Br2CoO2Sr2 in I4/mmm; HSE06+D3(BJ); density of states N(E) averaged over approximately EF ± 0.4 eV 0.000 states/eV per atom; largest single-site spin moment (m_max) 2.635 μ_B
HfO6SiZn2 in R3; HSE06; CBM effective mass 0.37 m₀
AgScTe2(001) surface in P-42_1m, 9.1 Å thick film; LDA; electron affinity (EA) 4.35 eV
NaLaTi2O6 (sodium lanthanum titanate) in Pmn2_1, neutral Li at an interstitial site, 40-atom simulation cell, with respect to the elemental phases; r²SCAN; defect formation energy -0.03 eV
germanium-III; vdW-DF2; calculated maximum bandgap in the neighbourhood of the Fermi energy 0.328 eV; calculated energy separation between the highest filled and lowest empty states 0.328 eV
ordered ZnSe0.2Te0.8 in I-4m2; PET-MAD-S 1.6 (machine-learned potential); formation energy -0.64 eV atom⁻¹
Al3GaIn3N7 in Cm, Cd atom occupying an In lattice site (site 1 of 3), substituted fraction x = 1/6; GGA-PBEsol (remark: doubtful); net spin magnetic moment per cell 0.499 μ_B; largest single-site spin moment (m_max) 0.093 μ_B
Rh2In9 in P21/c, (001) surface, 9.7 Å film; r²SCAN; surface formation energy 0.82 J m⁻²
Ag2Au6Mn(100) surface in C2/m, 8.6 Å thick film; HSE06; density of states N(E) averaged over approximately EF ± 0.2 eV 0.251 states/eV per atom; largest single-site spin moment (m_max) 4.578 μ_B
monoclinic barium bismuth oxide in C2/m, Mn atom occupying a Bi lattice site (site 1 of 2), substituted fraction x = 1/6; r²SCAN (remark: doubtful: it includes the strain energy of another functional's geometry); substitutional energy -2.06 eV
Pb2SnS3 in Pmmn, (010) surface, 18.6 Å film; HISS; electron affinity (EA) 2.85 eV
ReB2-type tungsten diboride in P6_3/mmc; PET-MAD-S 1.6 (machine-learned potential); V/N 9.4 Å^3/atom [expt.: WB2 (P6/mmm): volume = 8.03 Å³/atom (diffraction)]
NiAs-type AlAs in P63/mmc, Mg substituting for Al, 1 in 18; r2SCAN+D3(BJ) (remark: doubtful: it includes the strain energy of another functional's geometry); substitutional energy -0.27 eV
BrCl5Cs2Ni in I4mm; PBEsol+DMFT; maximum PM-phase persistent d-shell moment 0.032 μ_B; largest instantaneous d-shell magnetic moment 1.164 μ_B
Ga2Se5 in I4/m, Zn substituting for Ga, 1 in 8; r²SCAN; lattice parameter along the a axis 7.352 Å; c-axis lattice parameter 6.484 Å; average nearest-neighbor distance at the 4-coordinate dopant site 2.467 Å; volumetric strain based on volume per atom -1.198 %
Se (elemental selenium) in Cmcm, (001) face, 11.3 Å thick film; GGA-PBEsol; surface formation energy 0.19 J m⁻² [expt.: Se (P3121): mean surface energy = 0.291 J/m² (sessile drop)]